At the GGA-PBEsol level, MoAs (11-20) (P-6m2, no. 187) (8.3 Å thick film) shows a surface formation energy of 2.12 J/m^2. In the lab, Sr3Fe3Si2NbO14 (P321) shows an ordered moment of 3.87 μB (for Fe, 1.8 K, neutron powder diffraction). At the LDA level, Sr3Fe3Si2NbO14 (P321, no. 150) (remark: not the ground state) shows a largest local magnetic moment (spin contribution) of 3.889 Bohr magnetons. Measurements on WV2O6 (P42/mnm) find an ordered moment of 0.9 μB (for V, neutron powder diffraction). At the HSE03 level, inverse trirutile WV2O6 shows a largest local magnetic moment (spin contribution) of 1.625 Bohr magnetons. According to GGA-PBEsol, Ti3Ir2In3 (10-10) (P-62m, no. 189) (19.0 Å thick film) has a surface formation energy of 2.00 J/m^2. At the PET-MAD-S 1.6 (machine-learned potential) level, the (11-20) surface of Ru3PtAl4 (R-3m) (10.5 Å film) shows a surface formation energy of 2.41 J/m^2. According to GGA-PBEsol, Zn3Al3Ga2 (R-3m, no. 166) (remark: doubtful) has a stiffness matrix element C11 of 66.13 GPa, a stiffness matrix element C13 of 88.09 GPa, a stiffness matrix element C33 of 94.40 GPa and a stiffness matrix element C44 of 14.26 GPa. According to optPBE-vdW, Re substituting for Nb in wolframite-type ScNbO4 (P2/c) (1 in 4) has a cell spin magnetic moment of 2 Bohr magnetons and a largest local magnetic moment (spin contribution) of 1.472 Bohr magnetons. According to GGA-PBEsol, La6AlTe2 (P-62m, no. 189) has a density of electronic states g(E) within roughly 0.2 eV on either side of the Fermi level of 1.241 states/eV per atom, a G_Hill of 19.27 GPa, an E_VRH of 51.39 GPa, a stiffness matrix element C11 of 75.92 GPa, a stiffness matrix element C12 of 40.88 GPa and a stiffness matrix element C13 of 40.95 GPa. According to HSE, Na7Ag5Sb4O16 (P2, no. 3) has a hole conductivity effective mass (directional harmonic mean) of 1.693 m_e. At the AM05 level, PdW15 (R-3m) (far pair) shows a density of electronic states g(E) within roughly 0.4 eV on either side of the Fermi level of 0.593 states/eV per atom. According to PET-OMat-S (machine-learned potential), AuAgSn2 (010) (P2_1/m, no. 11) (6.5 Å thick film) has a surface formation energy of 0.54 J/m^2. At the r²SCAN level, a neutral Co vacancy in CoPd6Zn (P4/mmm) (32-atom cell) shows a mean radial displacement of the defect's first coordination shell (positive outward) of -0.007 Å and a max. displacement of host atoms of 0.044 Å. According to r²SCAN, V substituting for Ti in TiCu2Al (Fm-3m) (25% V) (remark: doubtful) has a cell spin magnetic moment of 2.469 Bohr magnetons. According to HSE, Ca2MgMoO6 (Fm-3m, no. 225) has a compression modulus of 152 GPa. According to r2SCAN+D3(BJ)-ATM, the (100) surface of Sr2Pd (I4/mcm) (7.4 Å film) has a surface formation energy of 0.41 J/m^2. According to GGA-PBEsol, RbGaSbH (11-20) (P3m1, no. 156) (6.5 Å thick film) has an ionization potential of 3.87 eV. According to LDA, the (100) surface of CaCu9Cd2 (P4/mbm) (4.1 Å film) (remark: doubtful: it includes the strain energy of another functional's geometry) has a surface formation energy of 1.92 J/m^2. According to HSEsol, a sheet of AuAlClBr3 (remark: doubtful) has an ionization potential of 7.55 eV. At the HISS+SOC level, WMoCrC3 (P3m1, no. 156) shows a density of electronic states g(E) within roughly 0.4 eV on either side of the Fermi level of 0.142 states/eV per atom. According to LDA, Ti3MoC3N (11-20) (R3m, no. 160) (7.6 Å thick film) has a calculated bandgap energy of 0.00 eV. In experiments on Cd0.25Zn0.75S (alloy, P63mc), the band gap is 3.2 eV (film, optical absorption). According to HSE, CdZn3S4 (11-20) (R3m, no. 160) (3.9 Å thick film) has a calculated minimum vertical band gap of 3.749 eV. At the HSE level, neutral V_Ge (site 1 of 3) in La2Pd3RuGe4 (P-4m2, no. 115) (30-atom supercell, elemental reference states) (remark: doubtful: it includes the strain energy of another functional's geometry) shows a formation energy E_f of 1.30 eV. At the mBEEF level, Se_Sb (site 4 of 4) in InGa5Sb6 (R3, no. 146) (sublattice concentration 1/24) (remark: doubtful: it includes the strain energy of another functional's geometry) shows a substitution energy of 0.25 eV. Measurements on undoped Sc2S3 (Fddd) find a band gap of 2.78 eV. According to HSE, Ta substituting for Sc (site 2 of 2) in Sc2S3 (Fddd) (6.25% Ta) has a calculated maximum bandgap in the neighbourhood of the Fermi energy of 1.403 eV and a calculated energy gap between occupied and unoccupied states of 0.000 eV. According to r²SCAN, Ge substituting for Ga (9-fold site) in MnGa5 (I4/mcm) (1 in 20) has a unit-cell parameter a of 6.417 Å, a unit-cell parameter c of 9.718 Å, a ⟨d⟩ from the doped site to its 9 NNs of 2.764 Å and a ΔV/V (per-atom volumes) of -0.394 %. At the GGA-PBEsol level, Sr substituting for Ca (8-fold site) in Ca3Ir2Si4 (C2/m) (1 in 9) shows a substitution energy of 0.04 eV. At the HSE level, V7Sn (I4/mmm, no. 139) shows a calculated bandgap energy of 0.00 eV. According to GGA-PBEsol, CaMg2Ir (001) (Cmcm, no. 63) (12.0 Å thick film) has a density of electronic states g(E) within roughly 0.2 eV on either side of the Fermi level of 0.372 states/eV per atom. According to SG4, Se_P (next to 4 In) in In4AlP4Sb (I-4m2, no. 119) (sublattice concentration 1/12) (remark: doubtful: it includes the strain energy of another functional's geometry) has a substitution energy of 0.19 eV. Measurements on bulk Cu2V2O7 (Fdd2) find a band gap of 2.13 eV (powder, diffuse reflectance). At the r²SCAN level, alpha-Cu2V2O7 (010) (10.2 Å thick film) (remark: not the ground state) shows a calculated bandgap energy of 0.65 eV. At the SOGGA11 level, In3Au4Sb3Bi2 (Cm) shows a density of electronic states g(E) within roughly 0.4 eV on either side of the Fermi level of 0.352 states/eV per atom. At the BEEF-vdW level, the (100) surface of Co2PtNi4 (Imm2) (6.3 Å film) shows a vacuum work function of 4.74 eV.